First-principles data

compound; space group; system; method; remark; result; lab value
Ge3S2Se4; P-3m1, #164; -; rVV10; -; volume 22.7 Å³ per atom; -
NaLuO2; P63/mmc, #194; +2% uniaxial strain along [1-100]; r2SCAN+rVV10; -; "energy relative to the unstrained cell 3.790 meV/atom; uniaxial stress, positive in tension 4.617 GPa"; -
zinc-blende aluminum antimonide; -; -; GGA-PBEsol; -; volume 29.1 Å³ per atom; volume = 28.86 Å³/atom (diffraction)
Ba2SbO6; Fm-3m, #225; -; r²SCAN; -; "density 5.573 g/cm³; mean distance to the nearest neighbour 2.185 Å; lattice constant a 8.372 Å; mean distance from the Sb site to its 6 nearest neighbours 1.963 Å"; -
HfNbCAl; P63mc, #186; -; GGA-PBEsol; without LO-TO splitting; highest zone-center phonon 633 cm⁻¹; -
L-Mg2NF; -; +2% biaxial strain in the (110) plane; GW (G0W0@PBEsol); -; theoretical smallest direct gap 3.932 eV; -
InBN2; I-42d, #122; -; GGA-PBEsol; -; "shear modulus (Hill average) 124.2 GPa; Young's modulus (Hill average) 315.6 GPa; elastic constant C11 418.3 GPa; elastic constant C12 143.6 GPa; elastic constant C13 184.2 GPa"; -
Y2TeH4; R-3m, #166; -; mBEEF; doubtful; electron effective mass 0.64 electron masses; -